Measurements on PtSi (Pnma) find a volume of 14.95 Å³/atom (diffraction).
Q: What does r²SCAN give for tetragonal platinum silicide PtSi (P4/nmm, No. 129)?
A: The volume per atom is 14.5 Å^3/atom.

Task: estimate the rVV10 result for monoclinic lithium bismuth sulfide LiBiS (P2₁/m, No. 11).
Answer: volume per atom 25.2 Å^3/atom

Q: What does AM05 give for tetragonal intermetallic V₂Pt₃ (I4/mmm, No. 139)?
A: The volume per atom is 13.9 Å^3/atom.

Experimentally, unstrained NaCl (Fm-3m) has a volume of 22.19 Å³/atom (diffraction).
Q: What does PET-OMAD-S (machine-learned potential) give for rock-salt NaCl (Fm3̄m, No. 225) (biaxially strained by +2.4% in the (110) plane)?
A: The volume per atom is 22.8 Å^3/atom.

Q: What does r²SCAN-L give for AgTeF6 (Fm-3m)?
A: The volume per atom is 19.8 Å^3/atom.

Q: What does HSEsol give for monoclinic ruthenium germanide Ru₅Ge (P2/m, No. 10)?
A: The volume per atom is 13.3 Å^3/atom.

Q: What does GFN1-xTB (tight binding) give for orthorhombic B₅N₃PAs (Imm2, No. 44) (P = 6 GPa)?
A: The volume per atom is 8.2 Å^3/atom.

Q: What does SCAN give for tetragonal intermetallic TiCuAl₄ (I4/mmm, No. 139)?
A: The volume per atom is 18.4 Å^3/atom.

Q: What does OFR2 give for rhombohedral B₂PSb (R3m, No. 160)?
A: The volume per atom is 14.9 Å^3/atom.

Q: What does rev-vdW-DF2 give for orthorhombic In₂Ga₂AsSb₃ (Pmm2, No. 25)?
A: The volume per atom is 31.6 Å^3/atom.

Q: What does HISS give for Hf₂InC MAX phase (P6₃/mmc, No. 194) (P = 16 GPa)?
A: The volume per atom is 16.0 Å^3/atom.

Task: estimate the HSE06 result for Rb3AuI2 (Immm).
Answer: volume per atom 49.8 Å^3/atom

Q: What does r²SCAN give for HfRuRhGa (F-43m)?
A: The volume per atom is 15.1 Å^3/atom.

Task: estimate the PET-OMAD-S (machine-learned potential) result for monoclinic intermetallic Ti₁₀CdIn (C2/m, No. 12) (-3% axial strain in the [100] direction) (remark: doubtful: it relaxed to a cell whose proportions differ from the given one's by over 8%).
Answer: volume per atom 17.1 Å^3/atom

Task: estimate the HSE06 result for Zn2Si2Bi3Sb (C2).
Answer: volume per atom 29.9 Å^3/atom

Task: estimate the r²SCAN+D3(BJ) result for triclinic NS₂O (P1̄, No. 2) (remark: doubtful).
Answer: volume per atom 18.4 Å^3/atom

Q: What does PET-OMat-S (machine-learned potential) give for rhombohedral intermetallic Lu₂RuNi₃ (R3̄m, No. 166)?
A: The volume per atom is 15.3 Å^3/atom.

Task: estimate the GGA-PBEsol result for K2MgSnSe4 (I-4).
Answer: volume per atom 31.0 Å^3/atom

Q: What does HISS give for triclinic Mg₂Cd₂Zn₂Se₃S₃ (P1, No. 1)?
A: The volume per atom is 23.9 Å^3/atom.

Task: estimate the HSE06 result for In4AlAs3Sb2 (R3m) (+1.5% biaxial strain in the (0001) plane).
Answer: volume per atom 30.5 Å^3/atom

Q: What does HSE06 give for rhombohedral CuNO₃ (R3̄c, No. 167)?
A: The volume per atom is 10.8 Å^3/atom.

Q: What does SCAN give for tetragonal scandium cadmium silicide Sc₂CdSi₂ (P4/mbm, No. 127)?
A: The volume per atom is 18.4 Å^3/atom.

Task: estimate the LDA result for Cs4Br2IClF4 (Amm2).
Answer: volume per atom 27.1 Å^3/atom

Q: What does HSEsol give for trigonal platinum nickel silicide PtNiSi (P3m1, No. 156) (+3.6% axial strain in the [11̄00] direction)?
A: The volume per atom is 12.9 Å^3/atom.